Formula & Symmetry & measured & Functional & Remark & Result \\
\hline
CsPO3 (caesium metaphosphate) & Cmc2_1 & CsPO3 (phase not stated): formation enthalpy = -296.7 kcal/mol (298 K) & DFT-PBE & - & energy of formation -2.25 eV per atom \\
As2Se2S & Pmn21 & As2Se2S (amorphous): optical gap = 1.94 eV & HSE06+D3 & - & theoretical band gap 1.10 eV \\
K2PdBr2F2 & Pmm2 & - & r²SCAN+rVV10 & - & volume 24.1 Å³ per atom \\
RbSbO3 & R-3 & - & r²SCAN+rVV10 & - & shear modulus 37 GPa; Young's modulus 95 GPa \\
CmHfTa3C5 & R3m & - & DFT-r2SCAN & - & energy of formation -0.71 eV per atom \\
SrYMnFeO6 & P-1 & - & r²SCAN+U & - & largest atomic moment 3.92 μB; magnetisation 0.83 T; lead of parallel spins over the best other order 5 meV per magnetic atom \\
ScVAs & I4/mmm & - & DFT-r2SCAN & - & volume 16.5 Å³ per atom \\
CsSbAs2O6 & P-3m1 & - & r²SCAN+rVV10 & - & net moment 0.00 μB per atom \\
HfZr2TaTe2 & P4mm & - & r²SCAN+rVV10 & the magnetic order is undecided & largest atomic moment 0.27 μB; magnetisation 0.00 T; size of the spin polarisation at Fermi level 0.0 %; lead of parallel spins over the best other order -1 meV per magnetic atom \\
MoBr2Cl4 & P-1 & - & HSEsol & - & theoretical least direct gap 1.25 eV; density 3.45 g/cm³; energy above competing phases 63 meV/atom \\
Ca3Ru6Ga2Ge4 & I4/mmm & - & DFT-r2SCAN & - & density 7.07 g/cm³; states at Fermi level 0.50 per eV per atom \\
CaGa6N6 & P-3m1 & - & r²SCANh & - & net moment 0.00 μB per atom \\
CsCl-type indium mononitride & - & InN (wurtzite, P63mc): band gap = 0.69 eV (298 K) & DFT-r2SCAN & - & theoretical band gap 0.00 eV \\
Zr2GaB2 & P-6m2 & - & DFT-PBE & - & energy of formation -0.79 eV per atom \\
Lu2MoO6 & I-42m & - & DFT-HSE06 & - & theoretical band gap 4.87 eV \\
GdRh3B2 & P6/mmm & volume = 13.11 Å³/atom (diffraction) & DFT-r2SCAN & - & volume 13.2 Å³ per atom \\
ZrGe2 (zirconium digermanide) & Cmcm & - & DFT-r2SCAN & - & density 7.17 g/cm³; energy above competing phases -43 meV/atom; cohesive energy 5.11 eV/atom; states at Fermi level 0.26 per eV per atom \\
Ag3InCl6 & P-31c & - & r²SCAN+rVV10 & - & density 4.59 g/cm³; energy above competing phases 11 meV/atom; cohesive energy 2.98 eV/atom \\
LaTaO4 (lanthanum orthotantalate) & P2/c & - & DFT-HSE06 & - & theoretical band gap 5.58 eV \\
Lu2WO6 & P2/c & - & DFT-HSE06 & - & energy of formation -3.08 eV per atom \\
K2CuNiCl6 & P21/c & - & DFT-HSE06 & - & theoretical band gap 2.34 eV \\
elpasolite-type Rb2NaAlF6 & - & - & DFT-r2SCAN & - & density 3.93 g/cm³; energy above competing phases -53 meV/atom; cohesive energy 4.60 eV/atom \\
Li2MgGe & P6_3mc & - & DFT-HSE06 & - & volume 17.4 Å³ per atom \\
Eu2SiO4 (europium(II) orthosilicate) & P2_1/m & Eu2SiO4 (monoclinic, P21/c): density = 6.67 g/cm³ (single crystal, 293 K) & DFT-PBE & - & density 6.15 g/cm³; cohesive energy 5.89 eV/atom; states at Fermi level 0.13 per eV per atom \\